At the PBEsol level, Y2ScZn3 (P4/mmm) shows a resistivity ρ at 300 K of 66.3 μΩ·cm.

At the MACE-MPA-0 (machine-learned potential) level, TlCdPCl6 (P312) shows a volume of 30.9 Å³/atom.

According to r2SCAN, Na2Mg2SbP (P4mm) (periodic 1/1 multilayer) has a density of 2.827 g/cc, an average nearest-neighbour interatomic distance of 2.806 angstrom, a length of lattice vector a of 4.465 angstrom, a unit cell dimension c of 7.287 angstrom, an average bond length from Sb to its 9 closest atoms of 3.087 angstrom and an average bond length from P to its 9 closest atoms of 2.991 angstrom.

At the r2SCAN+D3(BJ) level, Hf2AsTe2 (C2/m) shows a length of lattice vector a of 6.695 angstrom, a b lattice parameter of 3.871 angstrom, a unit cell dimension c of 10.16 angstrom, a density of 8.880 g/cc, an average nearest-neighbour interatomic distance of 2.763 angstrom and an average bond length from As to its 6 closest atoms of 2.692 angstrom.

At the PBEsol level, MgCN2 (Pnma) (external pressure of 1.5 GPa) (remark: without LO-TO splitting) shows a highest Γ-point phonon frequency of 2155 cm^-1.

Measurements on LaTaO4 (Cmc21) find a = 3.946, b = 14.706, c = 5.664 Å (diffraction, on the paper's own axes). At the r2SCAN level, orthorhombic LaTaO4 (-3.6% equibiaxial strain in (010)) shows a length of lattice vector a of 3.810 angstrom, a b lattice parameter of 15.33 angstrom, a unit cell dimension c of 5.445 angstrom, a density of 8.018 g/cc, an average nearest-neighbour interatomic distance of 2.012 angstrom and a distance from oxygen to the closest atom in its first coordination shell of 1.895 angstrom.

At the r2SCAN+SOC level, FeSi-type ReSi shows a DOS within ~0.2 eV of E_F of 0.650 states/eV per atom.

At the SevenNet-0+D3(BJ) (machine-learned potential) level, ThCdNAs (R-3m) (-1.5% uniaxial strain along [11-20]) shows a softest optical mode frequency at q = 0 (negative if unstable) of 55.61 cm^-1.

At the PBEsol level, Sc2C (R-3m) (on the lattice of Y2C) shows a DOS within ~0.2 eV of E_F of 1.265 states/eV per atom and a mean carrier speed at the Fermi energy of 1.913 10⁵ m/s.

According to PET-OMat-S (machine-learned potential), Heusler MnCo2Ge (-1.5% equibiaxial strain in (001)) has a softest optical mode frequency at q = 0 (negative if unstable) of 212.6 cm^-1.

At the vdW-DF2 level, La4Mg3Ga (R-3m) shows a volume of 31.6 Å³/atom.

At the SevenNet-l3i5+D3(BJ) (machine-learned potential) level, Ba2LuPO6 (Fm-3m) shows a softest optical mode frequency at q = 0 (negative if unstable) of 121.9 cm^-1.